Formula  Symmetry  System  Theory  Result  observed
LiBeAs  P4/nmm  +2% uniaxial strain along [100], other dimensions held  DFT-LDA  mean nearest-neighbour (NN) spacing 2.396 Å; shortest As–X distance (X in the first shell) 2.294 Å; longest As bond length in the first coordination shell 2.323 Å  -
ordered In0.5Ga0.5S0.5Se0.5  -  isolated sheet, -0.5% in-plane biaxial strain  r2SCAN meta-GGA  mean nearest-neighbour (NN) spacing 2.497 Å; thickness t measured between outermost atomic centres 5.013 Å; shortest Ga–X distance (X in the first shell) 2.399 Å; longest Ga bond length in the first coordination shell 2.622 Å  -
ordered InP0.5As0.5  P-4m2  under biaxial strain of +3% in the (001) plane  PET-OMAD-S (machine-learned potential)  energy relative to the unstrained structure 10.78 meV per atom; average in-plane stress (σxx + σyy)/2 (tensile > 0) 2.042 GPa  -
thortveitite-type In2Si2O7  -  +2.4% [100] uniaxial strain  PBE+D3  volume 12.4 A^3/atom  unstrained In2Si2O7 (C2/m): volume 11.89 Å³/atom (300 K, diffraction)